pyrite FeS$_2$ / PET-OMat-S (machine-learned potential) / volume per atom 13.0 Å³/atom [measured: volume = 13.24 Å³/atom (diffraction)]
TaSi$_3$C$_4$ (P3m1) / DFT-PBE / D(E) averaged from about 0.2 eV below to about 0.2 eV above E$_F$ 0.340 states/eV per atom
WS2, sheet, +3.2% uniaxial strain in its plane, at right angles to a shortest lattice vector, other dimensions held / DFT-PBEsol / computed direct gap E$_g$,dir 1.738 eV
BiSnCuAu (P3m1) / DFT-PBE (remark: doubtful) / average v$_F$ 7.902 10⁵ m/s
MgZn2SeTe2 (P3m1) / DFT-PBE / formation enthalpy -0.65 eV/atom
zinc-blende CdSe (F-43m) / DFT (r2SCAN) / lattice constant a 6.126 Å / crystal density 5.530 g/cm3 / avg. NN distance r$_{NN}$ 2.653 Å [measured: a = 6.08 Å (zincblende, 300 K), density = 5.74 g/cm³ (zincblende, 300 K)]
Fe2P (Fm-3m), on the lattice of Ir2P / PW91 / net spin moment 0.90 Bohr magnetons per atom [measured: Fe2P (P-62m): net moment = 0.98 μB/atom (by magnetisation measurements, on a single crystal)]
NiCoCaP$_2$ (I$\bar{4}$m2), +1.2% uniaxial strain along [001] / DFT-PBEsol / net spin moment 0.16 Bohr magnetons per atom
Ti$_2$RbCP (P4mm) / DFT-PBEsol / lowest zone-centre optic mode frequency (negative when imaginary) 63.80 1/cm
HfZrSi$_2$ (Pmc2$_1$) / MACE-MPA-0 (machine-learned potential) / G$_H$ 104.0 GPa / polycrystalline Young's modulus (Hill) 254.9 GPa
HfZrSr$_2$O$_6$ (Amm2) / MACE-MPA-0 (machine-learned potential) / formation enthalpy -3.44 eV/atom
dolomite-type CaB$_2$SnO$_6$, at 12 GPa / GW (G₀W₀@PBE) / computed band gap 7.04 eV
B20 MnSi (P2$_1$3) / DFT-PBE (remark: doubtful: it includes the strain energy of another functional's geometry) / formation enthalpy -0.47 eV/atom [measured: formation enthalpy = -58.8 kJ/mol (298 K)]
AlGaMnTe$_4$, two-dimensional structure / DFT-PBEsol / net spin moment 0.63 Bohr magnetons per atom
rock-salt VC, +2% biaxial strain in the (001) plane / GFN1-xTB (tight binding) / lowest zone-centre optic mode frequency (negative when imaginary) 372.5 1/cm
RbZn2BO3Br2 (R32) / SevenNet-0 (machine-learned potential) / G$_H$ 10.87 GPa / polycrystalline Young's modulus (Hill) 28.76 GPa / elastic modulus C$_{11}$ 70.74 GPa / elastic modulus C$_{12}$ 30.75 GPa / elastic modulus C$_{13}$ 15.26 GPa / elastic modulus C$_{33}$ 23.97 GPa
NiCoF$_4$ (Cmmm), +1.2% biaxial strain in the (001) plane / LDA (VWN)+U / net spin moment 0.17 Bohr magnetons per atom
CdZn3O4 (Cm) / DFT-PBEsol / volume per atom 12.9 Å³/atom
CoFe$_3$B$_4$ (Pm), +2% uniaxial strain along [001] / r2SCAN+rVV10 / net spin moment 0.67 Bohr magnetons per atom
CdPb2Te3 (C2) / rev-vdW-DF2 / computed direct gap E$_g$,dir 0.978 eV
CoSrOS (Pmmm) / DFT-PBE / volume per atom 18.4 Å³/atom
TiW (Pm-3m), +1% biaxial strain in the (001) plane, other dimensions held / DFT-PBEsol (remark: without LO-TO splitting) / top zone-centre optical mode 239 1/cm
CrNaSe$_2$ (R$\bar{3}$m), +1.5% shear strain between [0001] and [1-100] / DFT-PBEsol / computed band gap 0.74 eV
PbCdLa$_2$ (Amm2) / DFT-PBE / formation enthalpy -0.44 eV/atom
Re$_2$SSe$_3$ (P3m1) / rev-vdW-DF2 / D(E) averaged from about 0.4 eV below to about 0.4 eV above E$_F$ 0.777 states/eV per atom
SnTiS$_4$ (P3m1), -0.75% uniaxial strain along [11-20] / vdW-DF-C09 / computed band gap 0.33 eV
GaPtMn (P6$_3$/mmc), -0.8% biaxial strain in the (0001) plane / DFT (LDA) / volume per atom 13.6 Å³/atom [measured: unstrained GaPtMn (P63/mmc): volume = 15.08 Å³/atom (diffraction)]
AlIn$_2$P$_2$As (P3m1), at 6 GPa / DFT (r2SCAN) / volume per atom 23.0 Å³/atom
SnHfSe$_4$ (Cmmm) / DFT-PBEsol / D(E) averaged from about 0.2 eV below to about 0.2 eV above E$_F$ 0.185 states/eV per atom
CrRbCs$_2$F$_6$ (Fm$\bar{3}$m) / PBE+U / net spin moment 0.30 Bohr magnetons per atom
W10GeSi5 (Fmm2), +1.2% uniaxial strain along [010] / PET-MAD-S 1.6 (machine-learned potential) / E$_{strain}$ 1.905 meV per atom / uniaxial stress (tension positive) 3.598 GPa
CdI2-type MgBr2 (P-3m1) / r2SCAN+D4 / volume per atom 26.8 Å³/atom